Simulation summary

At the rev-vdW-DF2 level, an isolated sheet of VMo3SeTe7 shows a density of states within about 0.2 eV of the Fermi level of 0.382 states/eV per atom. According to SCAN, Li2GdIn [#225] (remark: doubtful: the average over energy may be far from the value at the Fermi level itself, and can even change the other way) has a density of states within about 0.2 eV of the Fermi level of 0.208 states/eV per atom, a mean Fermi velocity of 4.959 10⁵ m/s and a spin polarisation near the Fermi level of 15.71 %. At the r²SCAN level, ZrN [P63/mmc] shows a density of states within about 0.2 eV of the Fermi level of 0.309 states/eV per atom. According to r2SCAN+rVV10, TiMoAlC [P-3m1] has a density of states within about 0.2 eV of the Fermi level of 0.292 states/eV per atom. According to r²SCAN, ScZn2Ge [P4/mmm] has a density of states within about 0.2 eV of the Fermi level of 0.258 states/eV per atom and a mean Fermi velocity of 9.111 10⁵ m/s. According to PBEsol, L12 Cu3Au [Pm-3m] has a density of states within about 0.2 eV of the Fermi level of 0.274 states/eV per atom. According to LDA, HfMoCN [#160] has a density of states within about 0.2 eV of the Fermi level of 0.397 states/eV per atom and a mean Fermi velocity of 5.087 10⁵ m/s. At the PBE level, C15 LuAl2 shows a density of states within about 0.2 eV of the Fermi level of 0.584 states/eV per atom, a shear modulus (Hill average) of 62.12 GPa, a Young's modulus (Hill average) of 149.5 GPa, an elastic constant C11 of 180.2 GPa, an elastic constant C12 of 35.76 GPa and an elastic constant C44 of 56.17 GPa. At the PBE level, Hf2RuNb2N5 [R3m] (remark: doubtful) shows a density of states within about 0.2 eV of the Fermi level of 0.267 states/eV per atom. At the PBE+SOC level, CuGeSb2Te5 [P3m1] shows a density of states within about 0.2 eV of the Fermi level of 0.476 states/eV per atom. At the WC level, Hg2MgSe2Te [#71] shows a density of states within about 0.2 eV of the Fermi level of 0.311 states/eV per atom. At the PBEsol level, Ni3In3Sn2 [#6] (in the Ni3Ag3Sn2 lattice) shows a density of states within about 0.2 eV of the Fermi level of 0.453 states/eV per atom. At the LDA (VWN) level, ordered Nb0.4Ta0.6C [#12] shows a density of states within about 0.2 eV of the Fermi level of 0.351 states/eV per atom. At the TPSS level, rock-salt TiN shows a density of states within about 0.2 eV of the Fermi level of 0.421 states/eV per atom and a mean Fermi velocity of 7.068 10⁵ m/s. At the revPBE level, Ti4VCN4 [#71] (+1.6% biaxial (001) strain at constant perpendicular cell length) shows a density of states within about 0.2 eV of the Fermi level of 0.505 states/eV per atom. At the PBE level, PtCu3 [#221] shows a density of states within about 0.2 eV of the Fermi level of 0.435 states/eV per atom and a mean Fermi velocity of 6.007 10⁵ m/s. At the optB88-vdW level, Na6ZnSb2 [#12] shows a density of states within about 0.2 eV of the Fermi level of 0.288 states/eV per atom. At the PBE level, TiTaCo6 [#123] (under uniaxial strain of +3.6% in the [100] direction, other dimensions fixed) shows a density of states within about 0.2 eV of the Fermi level of 1.089 states/eV per atom. At the r2SCAN+rVV10 level, SnMoSe4 [#10] shows a density of states within about 0.2 eV of the Fermi level of 0.495 states/eV per atom. At the revTPSS level, Co3Ni4Cu [#10] shows a density of states within about 0.2 eV of the Fermi level of 1.176 states/eV per atom, a spin polarisation near the Fermi level of -72.76 % and a largest spin moment on one atom of 1.773 μB. According to revPBE, TaVN2 [Pmm2] (-2% uniaxial strain along [100]) has a density of states within about 0.2 eV of the Fermi level of 0.107 states/eV per atom, an energy relative to the unstrained cell of 10.07 meV/atom and a uniaxial stress, positive in tension of -16.13 GPa. At the PBE level, Pb4SiC3 [P3m1] (at 4 GPa) shows a density of states within about 0.2 eV of the Fermi level of 0.301 states/eV per atom. According to r²SCAN, PbSi3 [#10] has a density of states within about 0.2 eV of the Fermi level of 0.065 states/eV per atom. According to rSCAN, Ti3Al5 [#47] (+3% biaxial (001) strain at constant perpendicular cell length) has a density of states within about 0.2 eV of the Fermi level of 0.552 states/eV per atom. At the WC level, ordered InHf0.5Zr0.5Si [#164] (P = 8 GPa) shows a density of states within about 0.2 eV of the Fermi level of 0.661 states/eV per atom. At the MS2 level, ordered Sn0.5Ge0.5 [#194] shows a density of states within about 0.2 eV of the Fermi level of 0.488 states/eV per atom. According to PBE, zinc-blende InBi (remark: doubtful) has a density of states within about 0.2 eV of the Fermi level of 0.078 states/eV per atom. At the LDA level, CoPtPd2Si4 [#6] (under uniaxial strain of +2% in the [010] direction) shows a density of states within about 0.2 eV of the Fermi level of 0.282 states/eV per atom. According to WC, Fe4CoNi3 [#139] (under uniaxial strain of +3% in the [001] direction) has a density of states within about 0.2 eV of the Fermi level of 0.847 states/eV per atom, a spin polarisation near the Fermi level of -41.08 % and a largest spin moment on one atom of 2.536 μB. At the vdW-DF-cx level, BaMnGe [#129] (-1.6% biaxial strain parallel to (001)) shows a density of states within about 0.2 eV of the Fermi level of 0.526 states/eV per atom and a largest spin moment on one atom of 3.543 μB. Experiment gives unstrained BaMnGe (P4/nmm) an ordered moment of 3.7 μB (powder, for Mn, neutron diffraction). According to LDA, ordered Sn0.5Ge0.5Se2 [#10] (under uniaxial strain of +2% in the [001] direction, other dimensions fixed) (remark: doubtful) has a density of states within about 0.2 eV of the Fermi level of 0.166 states/eV per atom. According to LDA, VPtSe4 [#164] has a density of states within about 0.2 eV of the Fermi level of 0.456 states/eV per atom, a spin polarisation near the Fermi level of 74.37 % and a largest spin moment on one atom of 1.262 μB.